BaCa2F6 (space group Immm) was studied in HSE06 hybrid DFT, where its average volume per atom equals 15.7 Å^3/atom.
NbCo (space group Pm-3m, no. 221) was studied in r2SCAN meta-GGA, where its average volume per atom equals 14.6 Å^3/atom.
PbCuNiF6 (space group P21, no. 4) was studied in r2SCAN meta-GGA, where its average volume per atom equals 13.8 Å^3/atom.
CaCdSb2 (space group Pnma, no. 62) was studied in r²SCAN+rVV10, where its average volume per atom equals 27.2 Å^3/atom.
Within GGA-PBE, CaMnCoGe2 (space group P4/mmm) is found to have an average volume per atom of 16.9 Å^3/atom.
NaBeAlP2 (space group P21/m, no. 11) was studied in HSE06 hybrid DFT, where its average volume per atom equals 17.8 Å^3/atom.
cubic K2SnBr6 (space group Fm-3m) was studied in vdW-DF3-opt2, where its average volume per atom equals 32.0 Å^3/atom.
In experiments on K6Si2O7 (P21/c), the volume is 17.05 Å³/atom (diffraction). K6Si2O7 (space group R-3, no. 148) was studied in GGA-PBEsol, where its average volume per atom equals 17.9 Å^3/atom.
Within r2SCAN meta-GGA, Ni3Ge(BO3)2(CO3)2 (space group R-3) is found to have an average volume per atom of 8.7 Å^3/atom.
YAgSe2 (space group I41md, no. 109) was studied in HSEsol, where its average volume per atom equals 23.9 Å^3/atom.
CaPt (space group P63/mmc, no. 194) was studied in r2SCAN meta-GGA, where its average volume per atom equals 24.1 Å^3/atom.
C2NS4 (space group P1, no. 1) (NSP calculation) was studied in r²SCAN+D4, where its average volume per atom equals 22.5 Å^3/atom.
Sr3Fe2O5(OH)2·2H2O (space group C2, no. 5) was studied in r²SCAN+rVV10, where its average volume per atom equals 10.8 Å^3/atom.
Sc4Ir7Ge6 (space group Im-3m, no. 229) was studied in r2SCAN meta-GGA, where its average volume per atom equals 15.9 Å^3/atom.
In experiments on LiBaAlF6 (P21/c), the volume is 12.84 Å³/atom (296 K, diffraction). Within GGA-PBE, LiBaAlF6 (space group F-43m, no. 216) is found to have an average volume per atom of 13.7 Å^3/atom.
SrFeO4 (strontium ferrate(VI)) (space group I41/amd, no. 141) was studied in r²SCANh, where its average volume per atom equals 15.2 Å^3/atom.
Experiment gives BaSi2O2N2 (Pbcn) a volume of 13.27 Å³/atom (diffraction). Within r²SCAN+rVV10, BaSi2O2N2 (space group Cmc21, no. 36) is found to have an average volume per atom of 13.1 Å^3/atom.
Within r²SCAN+U, SrCa3FeO5 (space group P2/m, no. 10) is found to have an average volume per atom of 13.8 Å^3/atom.
Mn4SiTe2 (space group I4/mmm, no. 139) was studied in r²SCAN+rVV10, where its average volume per atom equals 23.1 Å^3/atom.
Within r²SCAN+U, Li5Fe3O8 (space group C2/m, no. 12) is found to have an average volume per atom of 8.7 Å^3/atom.
Within r2SCAN meta-GGA, MnFe2Sn2O7(OH)3 (space group Pmn21) is found to have an average volume per atom of 9.6 Å^3/atom.
Experiment gives LaPdIn2 (Cmcm) a volume of 23.24 Å³/atom (diffraction). LaPdIn2 (space group Cmcm) was studied in r2SCAN meta-GGA, where its average volume per atom equals 23.9 Å^3/atom.
Rb2Ni2F9 (space group Cm, no. 8) was studied in r²SCAN+U, where its average volume per atom equals 15.2 Å^3/atom.
Within r²SCAN+rVV10, BaSrHf2O6 (space group P42/mcm, no. 132) is found to have an average volume per atom of 14.1 Å^3/atom.
Within r2SCAN meta-GGA, SrMgTiO4 (space group C2/m) is found to have an average volume per atom of 12.1 Å^3/atom.
Measurements on CeRh3B2 (P6/mmm) find a volume of 13.30 Å³/atom (diffraction). Within r2SCAN meta-GGA, CeRh3B2 (space group P6/mmm, no. 191) is found to have an average volume per atom of 13.3 Å^3/atom.
As measured, AcOBr (P4/nmm) has a volume of 22.62 Å³/atom (diffraction). AcOBr (actinium oxybromide) (space group P4/nmm, no. 129) was studied in HSE06 hybrid DFT, where its average volume per atom equals 23.4 Å^3/atom.
Within r²SCAN+U, KPbFe2O3F3 (space group R32, no. 155) is found to have an average volume per atom of 12.8 Å^3/atom.
Within r2SCAN meta-GGA, CaEuSi2O6 (space group Fm-3m, no. 225) is found to have an average volume per atom of 9.5 Å^3/atom.
Within r2SCAN meta-GGA, LiZnAl4Sb5 (space group I-4, no. 82) is found to have an average volume per atom of 27.0 Å^3/atom.
Within r²SCAN+U, Cs3CoF6 (space group P-1, no. 2) is found to have an average volume per atom of 20.3 Å^3/atom.
AgFe2VO6 (space group Fdd2, no. 43) was studied in GGA-PBE, where its average volume per atom equals 16.6 Å^3/atom.